Formula	Space group	Case	lab value	Theory	Result
VHfO4	No. 119	-2% (001) biaxial strain	-	PBE	cell length a 3.797 Å; c-axis length 10.36 Å; ρ_calc 6.525 g/cm³; average nearest-neighbor distance 1.959 Å; minimum first-shell distance around O 1.938 Å; maximum distance from O to its first-shell neighbors 2.199 Å
PbSiPAs	No. 160	at a pressure of 4 GPa	-	rev-vdW-DF2	cell length a 3.366 Å; c-axis length 26.92 Å; ρ_calc 6.432 g/cm³; average nearest-neighbor distance 2.409 Å; minimum first-shell distance around P 2.230 Å; maximum distance from P to its first-shell neighbors 2.230 Å
In8Se5S3	P3m1	-	-	PBE+D3(BJ)	cell length a 3.978 Å; c-axis length 32.80 Å; ρ_calc 5.207 g/cm³; average nearest-neighbor distance 2.614 Å
Nb2ZrHfO8	No. 115	+2% (001) biaxial strain	-	PBE	cell length a 3.658 Å; c-axis length 10.23 Å; ρ_calc 7.080 g/cm³; average nearest-neighbor distance 2.076 Å; minimum first-shell distance around Zr 2.092 Å; maximum distance from Zr to its first-shell neighbors 2.092 Å
CoFe3B4	No. 6	-1.5% [010] uniaxial strain	-	PBE	cell length a 3.984 Å; b-axis length 2.926 Å; c-axis length 5.409 Å; ρ_calc 7.103 g/cm³; average nearest-neighbor distance 1.953 Å; minimum first-shell distance around Co 2.091 Å
Cd2SSe	No. 115	-	-	PBEsol	cell length a 4.215 Å; c-axis length 5.960 Å; ρ_calc 5.267 g/cm³; average nearest-neighbor distance 2.561 Å
Nb2TaZrN4	No. 25	+1.2% (001) biaxial strain	-	PBEsol	cell length a 3.037 Å; b-axis length 5.570 Å; c-axis length 5.160 Å; ρ_calc 9.780 g/cm³; average nearest-neighbor distance 2.204 Å; minimum first-shell distance around Ta 2.196 Å
PbSr	No. 63	+1% [100] uniaxial strain	PbSr (Cmcm): a = 5.018, b = 12.23, c = 4.648 Å (diffraction, on the paper's own axes)	PBEsol	cell length a 5.089 Å; b-axis length 12.17 Å; c-axis length 4.599 Å; ρ_calc 6.878 g/cm³; average nearest-neighbor distance 3.257 Å; minimum first-shell distance around Sr 3.426 Å
Ni3Fe2	No. 166	-0.75% (0001) biaxial strain	-	PBEsol	cell length a 2.448 Å; c-axis length 30.60 Å; ρ_calc 9.023 g/cm³; average nearest-neighbor distance 2.448 Å; minimum first-shell distance around Ni 2.448 Å; maximum distance from Ni to its first-shell neighbors 2.469 Å
Ni9Fe2Mn	No. 65	+1.6% (001) biaxial strain	-	PBEsol	cell length a 5.027 Å; b-axis length 15.07 Å; c-axis length 3.431 Å; ρ_calc 8.878 g/cm³; average nearest-neighbor distance 2.458 Å; minimum first-shell distance around Mn 2.488 Å
NiTlMnO4	No. 74	-	-	PBE+U	cell length a 6.357 Å; b-axis length 6.401 Å; c-axis length 8.541 Å
Ga2InAlAs4	No. 115	-	-	PBEsol	cell length a 4.090 Å; c-axis length 23.14 Å; ρ_calc 4.983 g/cm³; average nearest-neighbor distance 2.488 Å; minimum first-shell distance around As 2.470 Å; maximum distance from As to its first-shell neighbors 2.600 Å